Computed values

We ran optB88-vdW on Ru₂NiSi₆ (ruthenium nickel silicide) (space group Immm, orthorhombic) (in the Co₂NiSi₆ lattice) and found that its density of states within about 0.2 eV of the Fermi energy is 0.329 states/eV per atom. When intermetallic AgCu₃Ni₂Sn₂ (space group Pmm2, orthorhombic) (uniaxial ε_[100] = +1.5%, ε⊥ = 0) is calculated with PET-OMat-S (machine-learned potential), the ΔE vs. the undeformed cell is 1.697 meV atom⁻¹ and the uniaxial stress σ (positive in tension) is 2.343 GPa. We ran DFT (r2SCAN) on epsilon-FeSi (space group P213) (+1.6% uniaxial strain along [111], other dimensions held) (remark: without LO-TO splitting) and found that its ω_max(Γ) is 481 cm-1. As measured, unstrained FeSi (cubic B20, P213) has a highest zone-centre phonon of 454 cm⁻¹ (single crystal, 4 K, far-infrared reflectivity). We ran DFT (PBEsol) on intermetallic Au₂In₆Sn (space group P-3m1, trigonal) (under biaxial strain of -2.4% in the (0001) plane) and found that its average volume per atom is 24.6 A^3/atom. We ran DFT (PBEsol) on InSc₃N₄ (indium scandium nitride) (space group Pmmn, orthorhombic) and found that its theoretical density is 4.684 g/cm3, its avg. NN distance rNN is 2.127 Å, its lattice parameter a is 3.718 Å, its b lattice parameter is 4.526 Å, its c-axis length is 12.88 Å and its ⟨d⟩ from the Sc site to its 4 NNs is 2.163 Å. When MoTaS₂Te₂ (space group P-6m2, hexagonal) (+0.8% [0001] uniaxial strain) is calculated with rev-vdW-DF2, the strain averaged over the two transverse directions is -0.052 %. When Heusler LiAg2Sn (space group Fm-3m) is calculated with BLYP, the density of states within about 0.2 eV of the Fermi energy is 0.262 states/eV per atom, the avg. Fermi velocity vF is 10.26 10⁵ m/s, the Voigt–Reuss–Hill shear modulus is 14.22 GPa, the Young's modulus (Voigt–Reuss–Hill average) is 39.15 GPa, the C11 is 57.60 GPa and the C12 is 50.44 GPa. We ran PET-OMAD-S (machine-learned potential) on intermetallic Cu₃Zn₂ (space group R-3m, rhombohedral) ((0001) in-plane biaxial strain of +4.5%, no out-of-plane cell relaxation) and found that its ΔE vs. the undeformed cell is 37.11 meV atom⁻¹ and its mean in-plane stress σ∥ (positive = tensile) is 9.616 GPa. When Be2NiCo (space group Fm-3m) is calculated with DFT-LDA, the theoretical E_gap is 0.00 eV. We ran DFT (PBE) on Na₂Ag₂Cl₃Br (space group Pmm2, orthorhombic) and found that its average volume per atom is 23.5 A^3/atom. When Ge5Si7 (space group P3m1) (-0.5% biaxial strain in the (10-10) plane) is calculated with PET-OMat-S (machine-learned potential), the ΔE vs. the undeformed cell is 0.610 meV atom⁻¹ and the mean in-plane stress σ∥ (positive = tensile) is -0.880 GPa. When NbLi₂SbO₆ (space group R-3, rhombohedral) is calculated with DFT (PBE), the Debye characteristic temperature from elastic data is 661.6 K. We ran DFT (PBEsol) on Ta₂NbV₃N₆ (tantalum niobium vanadium nitride) (space group P-6, hexagonal) ((0001) in-plane biaxial strain of +3%, no out-of-plane cell relaxation) (remark: doubtful: the average over energy may be far from the value at the Fermi level itself, and can even change the other way) and found that its density of states within about 0.4 eV of the Fermi energy is 0.253 states/eV per atom. When MoCaTe₂Cl (space group I-4m2, tetragonal) is calculated with DFT-LDA, the average volume per atom is 27.2 A^3/atom. We ran DFT (PBE) on Rb₃Na₂Br₅ (rubidium sodium bromide) (space group I4/mmm, tetragonal) (at p = 2 GPa) and found that its lattice parameter a is 4.589 Å, its c-axis length is 31.89 Å, its theoretical density is 3.470 g/cm3, its avg. NN distance rNN is 3.110 Å, its d_min(Na–first shell) is 2.981 Å and its longest Na bond length in the first coordination shell is 3.247 Å. When CaHfO₂ (calcium hafnium oxide) (space group R3m, rhombohedral) is calculated with DFT (PBEsol), the E_form is -2.61 eV atom⁻¹. When zinc-blende ZnO is calculated with SevenNet-l3i5+D3(BJ) (machine-learned potential), the average volume per atom is 12.1 A^3/atom. In experiments on ZnO (P63mc), the volume is 11.90 Å³/atom (293 K, diffraction). When Hf₂ZrMoSi₄ (hafnium zirconium molybdenum silicide) (space group Pmmm, orthorhombic) is calculated with TPSS, the theoretical E_gap is 0.00 eV. When potassium aurate(III) (KAuO₂) (space group Cmcm, orthorhombic) (in the KCuO₂ lattice) is calculated with DFT (PBEsol), the avg. NN distance rNN is 2.106 Å and the ⟨d⟩ from the Au site to its 4 NNs is 1.975 Å. When La₂FeAlO₆ (lanthanum iron aluminum oxide) (space group R-3, rhombohedral) (under biaxial strain of -1.6% in the (0001) plane) is calculated with DFT (PBEsol), the lattice strain Δd/d0 of the (0001) planes is 1.225 %. We ran r2SCAN+rVV10 on ScBN2 (space group Pmm2) and found that its hole eff. mass (directional harmonic avg.) is 1.199 m_e. When rock-salt tin antimonide (space group Fm-3m, cubic) is calculated with DFT (PBE) (remark: doubtful), the density of states within about 0.2 eV of the Fermi energy is 0.489 states/eV per atom. We ran PBE+D3(BJ) on Ti₂CO₂ (space group I-4m2, tetragonal) (remark: doubtful) and found that its static k value is 19.3. When Cu₂GaAlO₄ (copper gallium aluminum oxide) (space group P-3m1, trigonal) (uniaxial ε_[11-20] = +1%, ε⊥ = 0) is calculated with SevenNet-0 (machine-learned potential), the ΔE vs. the undeformed cell is 0.781 meV atom⁻¹ and the uniaxial stress σ (positive in tension) is 2.290 GPa. We ran DFT (PBE) on LaLuNi₂O₆ (lanthanum lutetium nickel oxide) (space group Imm2, orthorhombic) (alternating spin-up and spin-down (110) planes) and found that its average volume per atom is 11.1 A^3/atom. When ZnGeN2 (space group P21/c) is calculated with DFT-LDA (remark: doubtful: it includes the strain energy of another functional's geometry), the E_form is -0.40 eV atom⁻¹. When CaMgGeSe3 (space group P-6) is calculated with DFT-LDA (remark: doubtful: it includes the strain energy of another functional's geometry), the E_form is -0.89 eV atom⁻¹. We ran PW91 on InGa₂N₃ (indium gallium nitride) (space group P3m1, trigonal) and found that its hole eff. mass (directional harmonic avg.) is 0.340 m_e. We ran DFT (PBEsol) on intermetallic PtPdAu₂ (space group P2/m, monoclinic) (+1.5% [100] uniaxial strain) and found that its lattice parameter a is 4.950 Å, its b lattice parameter is 2.802 Å, its c-axis length is 13.74 Å, its theoretical density is 18.19 g/cm3, its avg. NN distance rNN is 2.802 Å and its d_min(Pd–first shell) is 2.802 Å. We ran DFT (r2SCAN) on β-brass (ZnCu) (space group Pm-3m, cubic) (remark: without LO-TO splitting) and found that its ω_max(Γ) is 206 cm-1. When thallium arsenic selenide (Tl₃AsSe₃) (space group R3m, rhombohedral) is calculated with GW (G₀W₀@PBE), the theoretical minimum direct band gap is 1.223 eV. When it is measured, the band gap is 1.3 eV. When hafnium(III) nitride (HfN) (space group P6₃/mmc, hexagonal) is calculated with DFT (PBE) (remark: doubtful), the avg. Fermi velocity vF is 4.980 10⁵ m/s.